Calculated properties

ordered Mg₀.₅Zn₀.₅O in No. 156, under uniaxial strain of +2.4% in the [0001] direction by HSE06@PBE -> calculated smallest direct gap 3.388 eV [measured: Mg0.5Zn0.5O (alloy, P63mc): band gap 4.5 eV (film)]
ordered Sc₀.₅Al₀.₅N in No. 8 by revTPSS (remark: doubtful: it includes the strain energy of another functional's geometry) -> E_f -1.48 eV/atom
AuGaSe₂ in No. 156, at p = 3 GPa by PET-OMat-S (machine-learned potential) -> cell volume per atom 25.1 Å3/atom
Mg7S5Se2 in I-4m2 by SevenNet-l3i5+D3(BJ) (machine-learned potential) -> arithmetic mean of the Voigt and Reuss shear moduli 16.77 GPa, Hill Young's modulus EH 45.83 GPa, C11 84.85 GPa, C12 36.37 GPa, C13 50.24 GPa, C33 70.32 GPa
La₂O₃ in No. 191 by HSE06@PBE -> calculated smallest direct gap 3.532 eV [measured: La2O3 (C-form, Ia-3): optical gap 5.6 eV (film, onset of strong absorption, UV absorption edge)]
YFeCu in Imma by LDA -> mean density of states in a window of roughly ±0.2 eV centred on EF 1.076 states/eV per atom, spin polarization around the Fermi energy -44.65 %, max. atomic spin moment ms 1.451 μB
ordered GaP₀.₅Sb₀.₅ in No. 123, in the unit cell of In₂PSb by r²SCAN -> mean density of states in a window of roughly ±0.2 eV centred on EF 0.650 states/eV per atom, Fermi velocity averaged over the Fermi surface 7.259 10⁵ m/s
Sr₂TiPbO₆ in No. 123 by LDA (remark: doubtful) -> hole effective mass mh* harmonically averaged over directions 0.917 m₀